Computed values

At the LDA level, TiWO5 (100) (No. 31) (slab thickness = 3.8 Å) shows a theoretical smallest direct gap of 2.553 eV.
According to HSE06@PBE, ZnSiN2 (11-20) (No. 160) (slab thickness = 4.6 Å) has a theoretical smallest direct gap of 2.623 eV.
At the HSEsol level, α-cristobalite SiO2 (001) (slab thickness = 8.6 Å) shows a theoretical smallest direct gap of 5.542 eV. When bulk SiO2 (P42/mnm) is measured, the optical gap is 8.75 eV (single crystal, 290 K, optical absorption threshold).
At the HSE06@PBE level, BiAsO4 (001) (No. 88) (slab thickness = 5.9 Å) shows a theoretical smallest direct gap of 4.124 eV.
According to HSE, ordered In0.5Al0.5N (11-20) (No. 156) (slab thickness = 5.0 Å) has a theoretical smallest direct gap of 1.716 eV. Experimentally, In0.5Al0.5N (alloy, wurtzite, P63mc) has an optical gap of 2.56 eV (film, sputtered on sapphire, degenerate n-type 10^20-10^21 cm-3, Burstein-Moss shifted).
At the HSE06@PBE level, a (110)-oriented film of PbSe (thickness ≈ 9 Å) shows a theoretical smallest direct gap of 1.635 eV.
According to HSE06@PBE, the (100) surface of GeHfO4 (Cmmm) (6.6 Å film) has a theoretical smallest direct gap of 3.252 eV.
According to r²SCAN, 3R-MoS2 has a theoretical smallest direct gap of 1.881 eV.
At the r2SCAN+D3(BJ) level, a two-dimensional crystal of Hf2S2SeTe (No. 6) (1L nanosheet) shows a theoretical smallest direct gap of 0.435 eV.
According to LDA, the (110) surface of RbNaF2 (P4/mmm) (5.3 Å film) has a theoretical smallest direct gap of 4.504 eV.
At the LDA level, the (11-20) surface of LiBiO3 (R-3c) (5.4 Å film) shows a theoretical smallest direct gap of 0.497 eV. Experimentally, bulk LiBiO3 (Pccn) has an optical gap of 1.63 eV (diffuse reflectance).
At the PBE0@PBE level, a sheet of SnSSe (P3m1) (3 layers) shows a theoretical smallest direct gap of 2.437 eV.
At the revTPSS level, ferroelectric LiNbO3 (R3c) shows a theoretical smallest direct gap of 3.555 eV. As measured, it has a smallest direct gap of 4.0 eV (single crystal, 298 K, direct transition).
According to GGA-PBE, ordered Zr0.5Ti0.5O2 (001) (No. 13) (slab thickness = 5.2 Å) has a theoretical smallest direct gap of 3.038 eV. When bulk Zr0.5Ti0.5O2 (alloy, Pbcn) is measured, the band gap is 3.65 eV (diffuse reflectance at room temperature).
According to PBE+D3(BJ), O3I (P-1) has a theoretical smallest direct gap of 1.860 eV.
According to r2SCAN+rVV10, a two-dimensional crystal of SnHfO3 (No. 148) (1L nanosheet) (remark: doubtful: two programs disagree under rev-vdW-DF2) has a theoretical smallest direct gap of 4.258 eV.
At the HSE level, ordered AlP0.5As0.5 (11-20) (No. 160) (slab thickness = 9.9 Å) shows a theoretical smallest direct gap of 1.924 eV.
At the HSE06@PBE level, the (110) face of strontiofluorite (SrF2) (slab thickness = 6.1 Å) shows a theoretical smallest direct gap of 7.231 eV.
At the GGA-PBEsol level, YScInN3 (No. 107) shows a theoretical smallest direct gap of 0.586 eV.
At the GGA-PBEsol level, ordered Sn0.5Si0.5O2 (010) (No. 14) (slab thickness = 4.6 Å) shows a theoretical smallest direct gap of 2.177 eV.
According to GGA-PBE, Pb3SSeTe (11-20) (No. 156) (slab thickness = 6.5 Å) has a theoretical smallest direct gap of 0.807 eV.
At the GGA-PBE level, zinc-blende CdO (110) (slab thickness = 5.5 Å) shows a theoretical smallest direct gap of 0.837 eV. In experiments on CdO (Fm-3m), the smallest direct gap is 2.22 eV (polycrystal, optical, degenerate n-type, annealed at 800 C, Burstein shifted, photocurrent spectroscopy).
According to PBE0@PBE, ZnHgSSe (11-20) (No. 160) (slab thickness = 6.1 Å) has a theoretical smallest direct gap of 2.942 eV.
At the GGA-PBE level, GeSi2N4 (010) (No. 11) (slab thickness = 6.0 Å) shows a theoretical smallest direct gap of 1.533 eV.
According to PBE+rVV10L, β-SbO2 (No. 15) has a theoretical smallest direct gap of 2.341 eV. Measurements on SbO2 (Pna21) find a band gap of 3.26 eV (powder, UV-vis absorption at room temperature).
According to GGA-PBEsol, YCN (010) (No. 12) (slab thickness = 3.7 Å) (remark: doubtful: the gap is so narrow that the bands may be crossed or inverted) has a theoretical smallest direct gap of 0.302 eV.
According to PW91, o-HfO2 (No. 29) has a theoretical smallest direct gap of 4.637 eV. When HfO2 (phase not stated) is measured, the smallest direct gap is 5.9 eV.
According to PBE+D3(BJ), a sheet of Ga4Te2SeS (Pm) (1 layer) has a theoretical smallest direct gap of 1.410 eV.
At the PBE+D3(BJ) level, In2AlAs3 (11-20) (No. 156) (slab thickness = 8.5 Å) shows a theoretical smallest direct gap of 1.121 eV.
At the HSE06@PBE level, a two-dimensional crystal of 2H-WTe2 (No. 194) (1L nanosheet) shows a theoretical smallest direct gap of 1.534 eV.
At the HSE06+D3(BJ)-ATM level, a two-dimensional crystal of Sn2AsPCl2 (No. 6) (2L) shows a theoretical smallest direct gap of 1.033 eV.
According to GLLB-SC, the (001) face of galena (PbS) (slab thickness = 14.6 Å) has a theoretical smallest direct gap of 1.403 eV. In experiments on bulk PbS (rocksalt, Fm-3m), the smallest direct gap is 0.41 eV (300 K, direct).